Simulation summary

compound & space group & case & theory & remark & result & experimental value \\
\hline
CoMnHf$_{2}$ (110) surface & #123 & thickness t = 8.8 Å & LDA (VWN) & doubtful & density of electronic states g(E) within roughly 0.2 eV on either side of the Fermi level 1.230 states/eV per atom & - \\
AlScO$_{3}$ perovskite & - & Y$_{Sc}$, on 1 of 8 sublattice sites & DFT-PBEsol & - & calculated widest gap in the density of states around E$_{F}$ 4.573 eV; calculated energy gap between occupied and unoccupied states 4.573 eV & - \\
ZnMgSiO$_{4}$ & #24 & Al$_{Zn}$, on 1 of 4 sublattice sites & PBE+D3 & doubtful & total magnetic moment per cell 0.325 μB; largest atomic spin magnetic moment 0.049 μB & - \\
ordered NaTa$_{0.5}$Nb$_{0.5}$O$_{3}$ & #146 & - & MACE-MPA-0 (machine-learned potential) & - & shear modulus (VRH average) 57.65 GPa; VRH-averaged elastic modulus E 147.4 GPa; elastic modulus C$_{11}$ 208.4 GPa; elastic modulus C$_{12}$ 68.80 GPa; elastic modulus C$_{13}$ 64.16 GPa; elastic modulus C$_{33}$ 186.7 GPa & - \\
zinc-blende GaSb & #216 & Cd$_{Ga}$, Cd doping level: 25% & DFT-PBE & doubtful & total magnetic moment per cell 0.345 μB; largest atomic spin magnetic moment 0.031 μB & - \\
Al$_{3}$Ag$_{2}$Co$_{2}$ (010) surface & #8 & thickness t = 5.7 Å & DFT-PBE & - & electron work function 4.11 eV & - \\
DyAlO3 & R-3c & - & DFT-r2SCAN & - & total magnetic moment per atom 1.00 μB per atom & - \\
GaInZnTe$_{4}$ & #82 & - & r2SCAN+rVV10 & - & hole eff. mass (directional harmonic avg.) 0.240 m₀ & - \\
Ga$_{2}$CS (11-20) surface & #160 & thickness t = 5.3 Å & DFT-PBE & - & γ$_{surf}$ 1.07 J/m^2 & - \\
Ni$_{3}$IrTi$_{4}$Si$_{4}$ & #6 & - & DFT-r2SCAN & - & length of lattice vector a 6.178 Å; lattice parameter b 3.675 Å; c-axis lattice parameter 7.060 Å & - \\
t-ZrO$_{2}$ (100) surface & - & thickness t = 9.1 Å & LAK & doubtful: it includes the strain energy of another functional's geometry & γ$_{surf}$ 1.64 J/m^2 & ZrO2 (tetragonal, P42/nmc): mean surface energy = 0.9 J/m² (nanostructure, surface enthalpy, nanocrystalline samples, area from XRD crystallite size, oxide melt solution calorimetry) \\
ordered Hg$_{0.25}$Zn$_{0.75}$S$_{0.5}$Se$_{0.5}$ & #8 & Al$_{Zn}$ (next to 2 S and 2 Se), Al doping level: 16.7% & DFT-PBE & - & length of lattice vector a 13.40 Å; lattice parameter b 4.050 Å; c-axis lattice parameter 7.145 Å; doped-site bond distance d$_{avg}$, averaged over the 4 nearest neighbours 2.364 Å; relative change in volume per atom 2.246 % & - \\
WC-type NbN & P-6m2 & - & DFT-PBEsol & - & density of electronic states g(E) within roughly 0.4 eV on either side of the Fermi level 0.157 states/eV per atom & - \\
ordered LiIn$_{0.25}$Ga$_{0.75}$Se$_{2}$ & #160 & - & DFT-PBE & - & energy relative to the composition-weighted average of LiInSe$_{2}$ and LiGaSe$_{2}$ in their R3m forms 0.709 meV atom⁻¹ & - \\
galena (PbS) & - & - & SCAN & - & volume 26.5 Å^3/atom & volume = 25.91 Å³/atom (150 K, diffraction) \\
ZnO & - & (110) slab, ~10 Å thick, outermost Zn replaced by Cd & revPBE & - & electron affinity (EA) 4.66 eV & - \\